Simulation summary

- Mg2AsI [R3m], (11-20) surface, 4.4 Å film: hybrid DFT (HSE06) calculated E$_{g}$ (direct) 2.853 eV
- BaSrF4 [P4/nmm]: DFT (PBE) calculated E$_{g}$ (direct) 6.821 eV
- BaScO2I [Cmcm], (100) surface, 9.1 Å film: HSEsol calculated E$_{g}$ (direct) 1.522 eV
- CsNaF2 [R-3m], (11-20) surface, 7.6 Å film: HSEsol calculated E$_{g}$ (direct) 6.285 eV
- zinc blende ZnS (110) [F-43m], 7.6 Å film: hybrid DFT (HSE06) calculated E$_{g}$ (direct) 3.721 eV [measured: bulk ZnS (zincblende, F-43m): band gap 3.7 eV (300 K)]
- HfS$_{2}$ [P6$_{3}$mc], nanosheet, 2 layers: hybrid DFT (HSE06) calculated E$_{g}$ (direct) 2.942 eV
- α-GeSe [Pnma], sheet, 3 layers: HSE06@PBE calculated E$_{g}$ (direct) 1.379 eV [measured: GeSe (Pnma): smallest direct gap 1.52 eV (nanostructure, 4 layers, diffuse reflectance)]
- AlGaN$_{2}$ (100) [Pca2$_{1}$], 5.5 Å film: HSE06@PBE calculated E$_{g}$ (direct) 3.558 eV
- Al$_{5}$As$_{4}$Sb (11-20) [R3m], 8.2 Å film: hybrid DFT (HSE06) calculated E$_{g}$ (direct) 1.890 eV
- HfZrO$_{4}$ [Pc]: GLLB-SC calculated E$_{g}$ (direct) 7.362 eV
- HgZnSe$_{2}$ [P3m1]: hybrid DFT (HSE06) calculated E$_{g}$ (direct) 0.819 eV
- Sc$_{2}$GaN$_{3}$ [I4/mmm]: DFT-LDA calculated E$_{g}$ (direct) 0.352 eV
- Pb$_{2}$SSe (10-10) [R-3m], 4.9 Å film: DFT (PBEsol) calculated E$_{g}$ (direct) 1.175 eV [measured: bulk PbS0.5Se0.5 (alloy, Fm-3m): band gap 0.33 eV (300 K)]
- Ge$_{2}$N$_{2}$O (110) [Imm2], 8.8 Å film: hybrid DFT (HSE06) calculated E$_{g}$ (direct) 3.143 eV
- Sn$_{2}$GeSe$_{6}$ [P-31m], nanosheet, 3 layers: PBE+D3(BJ) calculated E$_{g}$ (direct) 0.506 eV
- Ge$_{2}$SiN$_{4}$ (010) [P2$_{1}$/m], 4.5 Å film: HSE06@PBE calculated E$_{g}$ (direct) 1.833 eV
- InGaS$_{3}$ [R32]: DFT (PBE) calculated E$_{g}$ (direct) 0.356 eV [measured: InGaS3 (P61): band gap 2.73 eV (imaging spectroscopic ellipsometry)]
- SbOBr [P4/nmm], nanosheet, 2 layers: LDA (VWN) calculated E$_{g}$ (direct) 2.176 eV
- Al$_{3}$SbAs$_{2}$ [P3m1]: HSE06@PBE calculated E$_{g}$ (direct) 1.238 eV
- KYS$_{2}$ (11-20) [R-3m], 4.1 Å film: hybrid DFT (HSE06) calculated E$_{g}$ (direct) 4.004 eV
- beta-CuI (10-10) [P6$_{3}$mc], 3.6 Å film: PW91 calculated E$_{g}$ (direct) 2.214 eV [measured: bulk CuI (F-43m): band gap 2.95 eV]
- BaZn$_{2}$As$_{2}$, film, in (101) orientation,, about 8 Å thick (on the ordered crystal's own axes): DFT (PBE) calculated E$_{g}$ (direct) 0.665 eV
- Bi$_{2}$O$_{2}$ClBr [P2$_{1}$/m], nanosheet, 2 layers: HSE06@PBE calculated E$_{g}$ (direct) 3.395 eV
- SnBiSbSe$_{4}$ [R3m]: rVV10 (remark: doubtful: the gap is so narrow that the bands may be crossed or inverted) calculated E$_{g}$ (direct) 0.103 eV
- rhombohedral BiI3 [R-3], sheet, 2 layers: PBE+D3(BJ) calculated E$_{g}$ (direct) 2.458 eV [measured: bulk BiI3 (R-3): smallest direct gap 1.96 eV (single crystal, spectroscopic ellipsometry)]
- ScYN2 [P4/mmm], (110) surface, 11.7 Å film: DFT (PBE) (remark: doubtful: the gap is so narrow that the bands may be crossed or inverted) calculated E$_{g}$ (direct) 0.019 eV
- NaBiS$_{2}$ (11-20) [R-3m], 8.1 Å film: HSE06@PBE calculated E$_{g}$ (direct) 2.694 eV [measured: NaBiS2 (alloy, Fm-3m): band gap 1.4 eV (nanostructure, optical absorption)]
- scrutinyite-type SnO$_{2}$ (100), 4.8 Å film: DFT (PBE) calculated E$_{g}$ (direct) 1.354 eV [measured: SnO2 (Pbcn): band gap 3.79 eV (film, (100) face, optical transmittance)]
- InGaAlN3 [Cm], (010) surface, 8.1 Å film: DFT (PBE) calculated E$_{g}$ (direct) 1.279 eV
- LiNbO3, (10-11) film, about 9 Å thick, with S for the outermost O: DFT (r2SCAN) calculated E$_{g}$ (direct) 2.913 eV
- ScAlP2 [P3m1], (11-20) surface, 4.0 Å film: DFT (PBEsol) calculated E$_{g}$ (direct) 1.788 eV
- PbSnTe2 [P4/mmm]: HSE06@PBE calculated E$_{g}$ (direct) 0.369 eV